- monoclinic ordered TiTe0.5Se1.5 in #6: r2SCAN+rVV10 mean atomic volume 24 Å3/atom
- scheelite-type yttrium chromate(V): r2SCAN+U mean atomic volume 12 Å3/atom; vs experiment: YCrO4 (I41/amd): volume 13.17 Å³/atom (diffraction)